First-principles data

Compound & Symmetry & Case & Method & Remark & Result & measured \\
\hline
non-crystalline InGaZnO4 formed by cooling at 270 kelvin per picosecond & - & O atom (neighbours Ga at 1.82 Å (which has 4 O), In at 2.14 Å (5 O), In at 2.20 Å (6 O)), defect-free quenched configuration #4, spectral broadening 1 eV, measured ZnO peak used as the energy calibration standard & r2SCAN with half a core hole & such values missed their lab check; a learned potential made the glass & onset of the O K-edge absorption (where the cross-section reaches 0.25 Mb) 531.54 eV; centroid of the O K-edge absorption (over 528 to 548 eV) 538.81 eV; peak energy of the O K-edge absorption (1st of 4 peaks) 533.8 eV; peak energy of the O K-edge absorption (2nd of 4 peaks) 535.8 eV; peak energy of the O K-edge absorption (3rd of 4 peaks) 539.1 eV; peak energy of the O K-edge absorption (4th of 4 peaks) 547.0 eV & - \\
Si0.5Ge0.5(100)-(2×1) slab with every dimer atom bonded to a single H & - & etch step (*Ge)2(*SiH)GeF + HF(g) → (*Ge)2GeF2 + *SiH2 (HF breaking the Ge-Si dimer bond), cell area 1.22 nm² & r2SCAN+rVV10 & this method missed its lab check on barriers; one random arrangement of the alloy & activation barrier (from the adsorbed state) 1.53 eV; transition-state energy (relative to the separated reactants) 1.05 eV; reverse barrier 1.87 eV & - \\
RuCl4* on Ru(0001) & - & - & rev-vdW-DF2 & this method missed its lab check on binding energies & harmonic free energy of adsorption at 10 Pa (200 °C) -4.72 eV; harmonic free energy of adsorption at 10 Pa (300 °C) -4.44 eV; harmonic free energy of adsorption at 10 Pa (400 °C) -4.15 eV & - \\
YNiGe3 & Cmmm, #65 & setting with a shortest and b longest & DFT (r2SCAN) & - & lattice constant a 4.072 Å; lattice constant b 21.487 Å; lattice constant c 4.083 Å & a = 4.054, b = 21.52, c = 4.062 Å (orthorhombic SmNiGe3-type, 300 K, Cmmm setting, powder x-ray diffraction with Si reference, on the paper's own axes) \\
amorphous SiO2 with 4.1 OH per nm² & - & reaction [C2H3O2]* + HfCp(OMe)3 → OMe* + [C2H3O2]Hf(C5H5)(OMe)2 (HfCp(OMe)3 = (cyclopentadienyl)trimethoxohafnium) at a full inhibitor layer of acetic acid (bound by AcOH + OH* → C2H3O2* + H2O; 3.4 per nm²), less one molecule per cell,, 1.45 nm² cell & r2SCAN+rVV10 & not checked against measurements; one patch of a glass that a learned potential made; the slab has a lower form & transition-state energy (relative to the separated reactants) -0.06 eV; activation barrier (from the adsorbed state) 1.10 eV; reaction energy (from the separated reactants to the adsorbed products) -0.86 eV; reaction energy (from the separated reactants to the separated products) -0.39 eV & - \\
an isolated pair of neutral Nb and Sb atoms & - & lowest electronic state found, relative to the separate atoms & scalar-relativistic r2SCAN & not checked against measurements & interaction energy (1.4 Å apart) 50.16 eV; interaction energy (1.5 Å apart) 32.96 eV; interaction energy (1.6 Å apart) 21.22 eV; interaction energy (1.8 Å apart) 7.922 eV; interaction energy (2 Å apart) 1.400 eV; interaction energy (2.2 Å apart) -1.464 eV & - \\
bare Mo(110) & - & reaction MoOF4 → MoOF4* (between the inhibitors) at a full inhibitor layer of butanethiol (bound by BuSH → C4H9S* + ½ H2; 5.9 per nm²), less one molecule per cell,, 1.54 nm² cell, gas at 10 Pa & transition-state theory on optB88-vdW//r2SCAN+rVV10 & not checked against measurements; from a constrained structure, not a true saddle; other bonds change too; the adsorbed precursor is ionized, so this holds only at about one per cell; the inhibitors move aside, over an unknown barrier; the top may be a constrained point on the way into the layer; with estimated vibrations & log10 of the net rate per site in s⁻¹, ignoring competing reactions (250 °C) 4.2; log10 of the net rate per site in s⁻¹, ignoring competing reactions (400 °C) 4.2; log10 of the net rate per site in s⁻¹, ignoring competing reactions (550 °C) 4.0 & - \\
bare Si(100), with buckled dimers (p(2×2)) & - & Hf atom (in Cl3Hf; bonded to 3 Cl, and to 2 Si of the surface) of the adsorbed product of the step HfCl4 → HfCl3* + Cl*, coverage 0.85 per nm² & r2SCAN ΔSCF on r2SCAN+rVV10 geometries & its lab check passed, but had no case like this; its calibration, in a metal, may not carry over; the product may have lower forms; less sure, as electrons probably drifted into a level that the hole pulls down; less sure for a transition metal in a compound & core-level Hf 4f7/2 binding energy (from the vacuum level of the adsorbate-free surface, calibrated to one measured line) 21.40 eV & - \\
*OBO → *BO + *O over Ir(211) & - & - & RPBE//rev-vdW-DF2 & not checked against measurements & reaction energy (each species adsorbed separately) 0.46 eV & - \\
amorphous oxide with a metal composition of In:Ga:Zn = 1:1:2 & - & O atom (bonded to 1 In and 3 Zn; 2.62 Å from the defect) at an O vacancy (charge 0; the missing O was bonded to 2 In and 2 Zn; nearest metals Zn at 1.7 Å, In at 1.8 Å, In at 2.5 Å, Zn at 2.6 Å and Zn at 3.5 Å) & LAK on r2SCAN geometries & such values missed their lab check; a learned potential made the glass & quadrupole coupling C_Q of ¹⁷O -1.72 MHz & - \\
Mo3Te4 & R-3, #148 & relaxed using the r2SCAN functional & r2SCAN + Boltzmann transport with a constant mean free path & this method missed its lab check; the mean Hall coefficient's sign depends on the scattering that is assumed; the bands' parts of the mean Hall coefficient nearly cancel, so unequal scattering could change even its sign & ordinary weak-field Hall coefficient at 295 K (negative if electron-like) (field along a) -33.5 ×10⁻¹⁰ m³/C; ordinary weak-field Hall coefficient at 295 K (negative if electron-like) (field along c) 68.1 ×10⁻¹⁰ m³/C; ordinary weak-field Hall coefficient at 295 K (negative if electron-like) (averaged over directions) 0.359 ×10⁻¹⁰ m³/C & - \\
pristine m-HfO2(001) & - & ordered monolayer of the carboxylic acid C11H5F17O2 (R-COOH → RCOO* + H*, R = 1H,1H,2H,2H-perfluorodecyl, H* on a surface anion), packing density 3.79 molecules/nm², 1 per supercell & rev-vdW-DF2 & this kind of calculation missed its lab check; such tilts were far too large; includes a rearrangement of the surface & tilt of the tails from the surface normal 19 degrees & - \\